First-principles data

perovskite-type NbRbO₃ in Amm2, No. 38, -2.4% [001] uniaxial strain by PBEsol => strain-induced change in total energy 4.322 meV/atom, axial stress under uniaxial loading (tensile positive) -4.189 GPa
Co₉Fe in Amm2, No. 38, -1% [010] uniaxial strain by EAM (force field) => strain-induced change in total energy 0.408 meV/atom, axial stress under uniaxial loading (tensile positive) -1.589 GPa
cubic perovskite CaSnO3 in Pm-3m by WC (remark: doubtful) => directional harmonic mean hole mass ⟨1/m_h*⟩⁻¹ 1.028 m0
Sb₂SSeTe, 2D slab by r2SCAN+D3(BJ) (remark: doubtful) => EA 3.93 eV
rock-salt HfN in Fm-3m, at 1.5 GPa by PBE => density of states within about 0.2 eV of the Fermi energy 0.308 states/eV per atom, mean Fermi speed 10.77 10⁵ m/s, free-carrier plasma energy averaged over all directions 9.187 eV, (ρλ)_avg over directions 6.587 10⁻¹⁶ Ω m² [expt.: HfN (Fm-3m): plasma energy 8.01 eV (film, 295 K, Drude-Lorentz fit to published optical spectra)]
MnZn2Te3 in Imm2 by MACE-MPA-0 (machine-learned potential) (remark: not the ground state) => atomic volume 30.8 Å3/atom
MoWS₃Te in Imm2, No. 44 by PBE+D3(BJ) (remark: doubtful: the gap is so narrow that the bands may be crossed or inverted) => calculated minimum direct band gap 0.503 eV
Zn2NCl in P3m1, -1% biaxial strain in the (0001) plane by PBE+D3(BJ) => calculated band gap 0.00 eV [expt.: unstrained Zn2NCl (Pna21): band gap 3.21 eV]
NiTaSi in F-43m, No. 216 by r2SCAN => density of states within about 0.2 eV of the Fermi energy 0.680 states/eV per atom, mean Fermi speed 4.023 10⁵ m/s
zinc-blende GaSb in F-43m, No. 216 by PBEsol => bulk modulus K 50 GPa [expt.: bulk modulus 57 GPa]
V₂STe₂ in P-6m2, No. 187, FM spin arrangement by PBEsol => atomic volume 21.3 Å3/atom
NbBiLi₂O₆ in R3, No. 146, -2% (10-10) biaxial strain by PBE (remark: doubtful) => electron effective mass m* 0.77 m0
PbCsClBr₂ in P4/mmm, No. 123 by LDA => electron effective mass m* 0.17 m0
ZnNi₂Ge in Fm-3m, No. 225 by MACE-MPA-0 (machine-learned potential) => E_form -0.23 eV atom⁻¹
AgLi₂Cl₃ in Immm, No. 71 by PBEsol => static ε_r 19.0
TiSiC2 in R3m, +1.5% biaxial strain in the (0001) plane by PET-OMat-S+D3(BJ) (machine-learned potential) (remark: without LO-TO splitting) => maximum zone-center phonon frequency (no LO-TO splitting) 744 cm-1